{"compound": "Ge1 Ni4 Si3", "space_group": "Pm, no. 6", "method": "SevenNet-0 (machine-learned potential)", "volume [Å³/atom]": 13}
{"compound": "Ag2 Ba2 C1 Se1", "space_group": "P-6m2, no. 187", "system": "at 1.5 GPa", "method": "GGA-PBEsol", "volume [Å³/atom]": 24}
{"compound": "Ca1 Pb3", "space_group": "Pm-3m, no. 221", "method": "SCAN", "volume [Å³/atom]": 29, "experimental value": "volume = 29.25 Å³/atom (diffraction)"}
{"compound": "B1 Rb1 Se3", "space_group": "P2_1/c, no. 14", "system": "-0.8% biaxial strain in the (100) plane", "method": "GGA-PBE", "volume [Å³/atom]": 29, "experimental value": "unstrained B1 Rb1 Se3 (P21/c): volume = 26.77 Å³/atom (diffraction)"}
{"compound": "Cu1 Ni1", "space_group": "P-6m2, no. 187", "method": "LDA", "volume [Å³/atom]": 10}
{"compound": "Ge2 Si5 Sn3", "space_group": "Cm, no. 8", "method": "PET-OMat-S (machine-learned potential)", "volume [Å³/atom]": 25}
{"compound": "Br1 La5 Pb3", "space_group": "P6_3/mcm, no. 193", "method": "PET-OMat-S (machine-learned potential)", "volume [Å³/atom]": 33}
{"compound": "Hf3 N4", "space_group": "I-43d, no. 220", "method": "GGA-PBE", "volume [Å³/atom]": 16}
{"compound": "L10 PdNi", "method": "EAM (force field)", "volume [Å³/atom]": 13}
{"compound": "O6 Sn1 Sr2 Ti1", "space_group": "P4/mmm, no. 123", "method": "PW91", "volume [Å³/atom]": 13}
{"compound": "FeSi-type CoGe", "system": "at 6 GPa", "method": "r²SCAN", "volume [Å³/atom]": 12}
{"compound": "SiC", "space_group": "I-4m2", "system": "+1% biaxial strain in the (001) plane", "method": "GGA-PBEsol", "volume [Å³/atom]": 11, "experimental value": "unstrained SiC (51-layer polytype, R3m): volume = 10.34 Å³/atom (diffraction)"}
{"compound": "α-cristobalite SiO2", "system": "-0.5% uniaxial strain along [001]", "method": "GGA-PBE", "volume [Å³/atom]": 15, "experimental value": "unstrained SiO2 (P41212): volume = 14.40 Å³/atom (338 K, diffraction)"}
{"compound": "C1 Si5 Sn2", "space_group": "Cmm2, no. 35", "method": "GGA-PBE", "volume [Å³/atom]": 21}
{"compound": "LaTi2BiO6", "space_group": "R32", "method": "MACE-MPA-0 (machine-learned potential)", "volume [Å³/atom]": 13}
{"compound": "tetragonal BaPbO3", "space_group": "I4/mcm", "method": "LAK", "volume [Å³/atom]": 16, "experimental value": "BaPbO3 (C2/m): volume = 15.47 Å³/atom (diffraction)"}
{"compound": "Ge1 Si1", "space_group": "P3m1, no. 156", "system": "+3.6% biaxial strain in the (0001) plane", "method": "LAK", "volume [Å³/atom]": 24}
{"compound": "Ge3 Si1 Ti2", "space_group": "Pc, no. 7", "method": "GGA-PBEsol", "volume [Å³/atom]": 15}
{"compound": "Al2 O6 Sc1 Y1", "space_group": "P2_1/c, no. 14", "system": "at 5 GPa", "method": "PET-OMAD-S+D3(BJ) (machine-learned potential)", "volume [Å³/atom]": 11}
{"compound": "Au3 Gd3 Sb4", "space_group": "I-43d, no. 220", "method": "PBE+U", "volume [Å³/atom]": 25}
{"compound": "Ge1 Ti1", "space_group": "P6_3/mmc, no. 194", "system": "started as P63/mmc", "method": "GGA-PBEsol", "volume [Å³/atom]": 21}
{"compound": "Fe1 Ni2 O4", "space_group": "Fd-3m, no. 227", "system": "+0.8% biaxial strain in the (001) plane", "method": "PET-OMAD-S (machine-learned potential)", "volume [Å³/atom]": 9}
{"compound": "Al1 N2 Sc1", "space_group": "Pmmn, no. 59", "method": "GGA-PBE", "volume [Å³/atom]": 10}
{"compound": "Ba4 Bi3", "space_group": "I-43d, no. 220", "method": "GGA-PBEsol", "volume [Å³/atom]": 41, "experimental value": "volume = 41.94 Å³/atom (diffraction)"}
{"compound": "GeSnS2", "space_group": "P4mm", "system": "at 4 GPa", "method": "rev-vdW-DF2", "volume [Å³/atom]": 21}
{"compound": "Ag1 Cl1 P1 Sb1", "space_group": "Amm2, no. 38", "system": "at 3 GPa", "method": "PBE+D3(BJ)", "volume [Å³/atom]": 20}
{"compound": "Cu1 Mn1 P1", "space_group": "P4/nmm, no. 129", "system": "-1.2% uniaxial strain along [100]", "method": "MACE-MPA-0 (machine-learned potential)", "volume [Å³/atom]": 12}
{"compound": "K1 Ni1 O9 P3", "space_group": "R3, no. 146", "method": "PBE+U", "volume [Å³/atom]": 15, "experimental value": "volume = 14.58 Å³/atom (diffraction)"}
{"compound": "As1 In4 P3", "space_group": "R3m, no. 160", "system": "-1% biaxial strain in the (0001) plane", "method": "GFN1-xTB (tight binding)", "volume [Å³/atom]": 27}
{"compound": "Mo1 Ru11", "space_group": "R32, no. 155", "system": "-0.5% uniaxial strain along [1-100]", "method": "PET-OMAD-S (machine-learned potential)", "volume [Å³/atom]": 13}
{"compound": "SnGe", "space_group": "Imm2", "method": "r²SCAN", "volume [Å³/atom]": 29}
{"compound": "N8 Te1 W1 Zn6", "space_group": "Pm, no. 6", "system": "+2.4% uniaxial strain along [001]", "method": "GGA-PBEsol", "volume [Å³/atom]": 12}